| Crystal | Symmetry | Case | Method | Remark | Result | experiment |
|---|---|---|---|---|---|---|
| CdSn8 | I4/mmm | - | r2SCAN meta-GGA | - | mean density of states in a window of roughly ±0.4 eV centred on EF 0.500 states/eV per atom | - |
| BaIrGa6 | P4/mmm, tetragonal | La atom occupying a Ba lattice site, 1/4 substitution | DFT-LDA | - | substitutional energy -0.63 eV | - |
| ScBi2SeS3Cl | Cm, monoclinic | - | HSE06 hybrid DFT | - | theoretical band gap Eg 2.35 eV | - |
| ScTaRuIr | F-43m, cubic | neutral missing Ta atom, 32-site supercell | r2SCAN+SOC | - | mean density of states in a window of roughly ±0.4 eV centred on EF 0.623 states/eV per atom | - |
| Nb4SnAuC2 | C2/m, monoclinic | - | PET-OMat-S (machine-learned potential) | - | mean atomic volume 15.7 Å³/atom | - |
| MnCoPt6 | P4/mmm, tetragonal | neutral missing Pt atom (next to 4 Mn and 8 Pt), 32-site supercell | PBEsol+DMFT | not the ground state | maximum long-time d-shell magnetic moment in the paramagnetic phase 3.993 μ_B; largest instantaneous d-electron local moment 4.092 μ_B | - |
| keatite (silicon(IV) oxide) | - | F atom occupying an O lattice site (site 1 of 3), 1/24 substitution | MS-PBEl | doubtful: differences from other cells or methods may come from unequal k-meshes, smearings or other settings | largest local spin magnetic moment μ_spin 0.289 μ_B | - |
| Ti2CoCuAl4 | R-3m | - | HISS | - | mean density of states in a window of roughly ±0.4 eV centred on EF 0.488 states/eV per atom | - |
| SrLaTeSe | R3m | (11-20) surface, 8.8 Å film | r2SCAN+rVV10 | - | theoretical band gap Eg 0.00 eV | - |
| Cu2GeSe3 (copper germanium selenide) | Cc, monoclinic | - | r2SCAN meta-GGA | - | formation energy from the elements -0.29 eV/atom | formation enthalpy -170 kJ/mol (at 298 K, by electromotive force measurements) |
| MgSc3Pd12 | P4/mmm | neutral Pd vacancy (site 3 of 5), 32-atom cell, from the pure elements | PET-OMat-S (machine-learned potential) | - | formation enthalpy 1.59 eV | - |
| Sc2InN | - | slab model of the (10-10) surface, thickness: approx. 14 Å, indexing: ordered cell, substitution: Al for outermost In | HSE06 hybrid DFT | - | theoretical band gap Eg 0.00 eV | - |
| WMo3 | Fm-3m | Fe substituting for Mo (next to 8 Mo), 1 in 24 | r2SCAN meta-GGA | doubtful: the k-mesh, or the interpolation on it, may be too coarse | relative change in mean atomic volume -0.546 % | - |
| La8Si5As | I-4 | neutral La vacancy (site 1 of 2), 28-atom cell | HSE06 hybrid DFT | doubtful: the average over energy may be far from the value at the Fermi level itself, and can even change the other way | mean density of states in a window of roughly ±0.4 eV centred on EF 0.411 states/eV per atom | - |
| Ru2Co4PtGeSi4 | I4mm, tetragonal | - | DFT (PBEsol) | - | mean density of states in a window of roughly ±0.4 eV centred on EF 0.679 states/eV per atom; spin polarisation of the electronic states near the Fermi level -7.78 %; largest local spin magnetic moment μ_spin 0.627 μ_B; formation energy referenced to the P4mm phases of RuCo2GeSi2 and RuCo2PtSi2 -23.41 meV/atom | - |
| Ca3Mg2AgTl6Al3 | F222, orthorhombic | - | SevenNet-l3i5 (machine-learned potential) | doubtful: it relaxed to a cell whose proportions differ from the given one's by over 8% | formation energy from the elements -0.11 eV/atom | - |
| Cd5OS4 | I-4m2, tetragonal | - | DFT (PBEsol) | - | mean atomic volume 22.6 Å³/atom | - |
| wolframite-type scandium orthotantalate | P2/c, monoclinic | Au atom occupying a Sc lattice site, 1/4 substitution | HSE06 hybrid DFT | - | substitutional energy 11.69 eV | - |
| (1 1 0) SnPo surface | F-43m, cubic | 12.7 Å slab | rVV10 | - | IP 4.71 eV | - |
| Hf2V2C3N | Pmmm | neutral V vacancy (next to 4 C and 2 N), 32-atom cell, from the pure elements | DFT (PBEsol) | - | formation enthalpy 3.85 eV | - |
| Mg2NiAg | Fm-3m, cubic | - | DFT (PBEsol) | without LO-TO splitting | highest optical phonon frequency at Γ 283 cm-1 | - |
| Mn3Pd4Zn | I4/mmm | Ga substituting for Zn, 1 in 4 | DFT (PBEsol) | - | mean density of states in a window of roughly ±0.4 eV centred on EF 0.388 states/eV per atom; spin polarisation of the electronic states near the Fermi level 2.76 %; cell spin magnetic moment 0.288 μ_B; largest local spin magnetic moment μ_spin 3.893 μ_B | - |
| Sc6CrTe2 | P-62m, hexagonal | Se atom occupying a Te lattice site, 1/6 substitution | r2SCAN meta-GGA | - | substitutional energy -0.48 eV | - |
| La3Bi2Se | - | slab model of the (10-10) surface, thickness: approx. 12 Å, indexing: ordered cell, substitution: As for outermost Bi | HSE06 hybrid DFT | - | mean density of states in a window of roughly ±0.2 eV centred on EF 0.598 states/eV per atom | - |